Calculations on Li4Cl3Br [Pm-3m] with BEEF-vdW yield a cell volume per atom of 18.0 Å3/atom.
Calculations on NaBiTi2O6 [R3] (on the lattice of NaBiHf2O6) with HSE06 (remark: without LO-TO splitting) yield a highest phonon wavenumber at q = 0 (without LO–TO splitting) of 810 cm⁻¹.
With mBEEF, we obtain for ordered MoAs0.5P0.5 [No. 26] a density of states within about 0.2 eV of the Fermi energy of 0.459 states/eV per atom.
Calculations on ordered AgIn0.5Ga0.5 [No. 123] with SG4 (remark: without LO-TO splitting) yield a highest phonon wavenumber at q = 0 (without LO–TO splitting) of 150 cm⁻¹.
With HISS, we obtain for SSc2Se3Y2 [No. 6] (under biaxial strain of -3% in the (001) plane, other dimensions fixed) a density of states within about 0.2 eV of the Fermi energy of 0.126 states/eV per atom, an E_strained − E_unstrained of 26.34 meV/atom and a mean in-plane stress (negative in compression) of -7.051 GPa.
With r2SCAN, we obtain for Mg2S2Te3Zn3 [No. 160] (remark: without LO-TO splitting) a highest phonon wavenumber at q = 0 (without LO–TO splitting) of 362 cm⁻¹.
With SCAN+rVV10, we obtain for MgO6Sc2Sn [No. 146] (4 GPa) a cell volume per atom of 11.2 Å3/atom.
Measurements on unstrained IrTi (P4/mmm) find a volume of 15.21 Å³/atom (diffraction). With GAM, we obtain for IrTi [No. 65] (under biaxial strain of -1.5% in the (001) plane) a cell volume per atom of 14.6 Å3/atom.
Calculations on CdPb3SSe3 [No. 44] (under biaxial strain of +0.5% in the (001) plane) with r²SCAN+rVV10 yield a lowest zone-centre optic mode frequency (negative when imaginary) of 24.20 cm⁻¹.
Calculations on Be4OSe3 [No. 215] with r2SCAN yield an electron band mass of 0.39 mₑ.
Calculations on AgIrRu2 [No. 47] with PBEsol yield a cell volume per atom of 14.3 Å3/atom.
With LDA, we obtain for CsKNb2O6 [No. 160] (remark: doubtful: it includes the strain energy of another functional's geometry) a formation enthalpy of -2.71 eV per atom.